Within AM05, Ba2ZrTiO6 (barium zirconium titanium oxide) [No. 99] ((001) biaxial strain, ε = -3%) is found to have a computed band gap of 2.51 eV. Measurements on unstrained Ba2ZrTiO6 (alloy, Pm-3m) find a band gap of 3.3 eV (diffuse reflectance).

Within r2SCAN, GaN (gallium nitride) ((0001) biaxial strain, ε = +2%) is found to have a lowest optical phonon at the zone centre (negative if imaginary) of 144.5 cm⁻¹.

Within PBEsol, FePtNi6 intermetallic [No. 123] ((110) biaxial strain, ε = +1%) is found to have a computed band gap of 0.00 eV.

Nb3V3As2 (niobium vanadium arsenide) [No. 155] was studied in LDA, where its volume equals 14.4 Å³/atom.

Sr2ScMn3O7 (strontium scandium manganese oxide) [No. 47] was studied in PBE+U, where its volume equals 13.3 Å³/atom.

Mo3TaS7Te [No. 8] ((100) biaxial strain, ε = -1.5%) was studied in LDA (remark: doubtful), where its density of states within about 0.4 eV of the Fermi level equals 0.266 states/eV per atom.

Within PET-OMat-S (machine-learned potential), ordered Sn0.25Ge0.75S [No. 65] (remark: without LO-TO splitting) is found to have a highest zone-center phonon of 230 cm-1.

Within PBE, Ag2AlInTe4 (silver aluminum indium telluride) [No. 82] is found to have a formation energy of -0.33 eV/atom.

Within PET-MAD-S 1.6 (machine-learned potential), MgBa6Sc intermetallic [No. 187] is found to have a volume of 49.1 Å³/atom.

Within revPBE, Ta2MoCo9 intermetallic [No. 160] ((0001) biaxial strain, ε = -0.8%) is found to have a density of states within about 0.4 eV of the Fermi level of 0.933 states/eV per atom.

wurtzite InSb was studied in PBEsol (remark: doubtful), where its shear modulus (Hill average) equals 18.43 GPa, its Young's modulus (Hill average) equals 48.35 GPa, its elastic constant C11 equals 68.23 GPa, its elastic constant C12 equals 36.08 GPa, its elastic constant C13 equals 22.79 GPa and its elastic constant C33 equals 86.05 GPa. When InSb (F-43m) is measured, the shear modulus is 23 GPa (isotropic average). When InSb (zincblende, F-43m) is measured, the Young's modulus is 61.9 GPa (isotropic polycrystal average).

Within PBE, ZnWO3 [C2/m] (remark: without LO-TO splitting) is found to have a highest zone-center phonon of 733 cm-1.

Within PBEsol, orthorhombic MoB is found to have a density of states within about 0.2 eV of the Fermi level of 0.445 states/eV per atom and a mean Fermi velocity of 5.864 10⁵ m/s.

Within LDA, PbSnSb2 [P-6m2] is found to have a volume of 34.9 Å³/atom.

Within PBEsol, a sheet of PbTl2GeTe2 (+2.4% uniaxial strain along a shortest lattice vector) is found to have a mean distance to the nearest neighbour of 2.787 Å, a height between the outermost atoms of 9.133 Å, a shortest distance from Tl to its first shell of neighbours of 2.659 Å, a longest distance from Tl to its first shell of neighbours of 2.916 Å and a transverse strain in the plane of -0.759 %.

Within PBE0@PBE, Ge3Si3N8 [Imm2] (+2.25% uniaxial strain along [100]) is found to have a computed smallest direct gap of 3.851 eV.

Within SevenNet-0 (machine-learned potential), AuCr2GaO4 [C2/m] (+2% biaxial strain in the (001) plane) (remark: not the ground state) is found to have a volume of 12.3 Å³/atom.

Within HSE06, ordered Hf0.5Ti0.5N [No. 187] is found to have a computed band gap of 0.00 eV.

Within rev-vdW-DF2, FeNbTe4 (iron niobium telluride) [No. 10] is found to have a mean distance from the Te site to its 3 nearest neighbours of 2.702 Å.

SrPbO3 (strontium lead oxide) [No. 140] was studied in PBE, where its formation energy equals -1.70 eV/atom. In experiments on SrPbO3 (Pnma), the formation enthalpy is -949.4 kJ/mol, or -1.968 eV/atom (powder, 298.15 K, isoperibol solution calorimetry in 6M HCl).

Within PET-OMat-S (machine-learned potential), TaW3Si8 [Immm] is found to have a volume of 13.9 Å³/atom.

VAsH [No. 65] was studied in PBEsol (remark: not the ground state), where its density of states within about 0.4 eV of the Fermi level equals 0.658 states/eV per atom.

Within PBE, AuSn8Sb [C222] (remark: doubtful: the k-mesh, or the interpolation on it, may be too coarse) is found to have a density of states within about 0.2 eV of the Fermi level of 0.547 states/eV per atom.

Within PBE, Zr2CN [No. 123] ([001] axis strained uniaxially by +1.5%) is found to have a lowest optical phonon at the zone centre (negative if imaginary) of 206.4 cm⁻¹.